Simulation summary

compound; space group; case; functional; remark; volume [Å³ per atom]; experiment
orthorhombic CoFeB2; No. 38; -; HSE06; doubtful; 8.1; -
rhombohedral Sb2S2Se; No. 166; at 4.5 GPa; LDA; -; 21.9; -
Sc2RuAl; Fm-3m; -; r2SCAN; -; 17.7; -
monoclinic ordered In0.75Ga0.25P0.75As0.25; No. 8; +2.4% biaxial strain in the (001) plane; PET-MAD-S 1.6 (machine-learned potential); -; 25.6; -
monoclinic Pb2CdSnSe4; No. 10; -; r2SCAN+rVV10; -; 26.7; -
orthorhombic LaGaO3; -; -; HSE06; -; 11.8; volume 11.78 Å³/atom (diffraction)
A15 V3Pd; -; -; HSE06; -; 13.5; volume 13.96 Å³/atom (diffraction)
InGaSSe; Pmn21; -; LDA; -; 21.9; -
BaNiPF; P4/nmm; +0.8% biaxial strain in the (001) plane; PBEsol; -; 18.3; -
rhombohedral Bi2Se3; No. 167; -; PBEsol; -; 30.8; Bi2Se3 (R-3m): volume 28.38 Å³/atom (diffraction)
cubic K2TaBiO6; No. 225; -; r2SCAN; -; 13.5; -
monoclinic AuGaSeS; No. 5; -; SevenNet-l3i5 (machine-learned potential); -; 26.3; -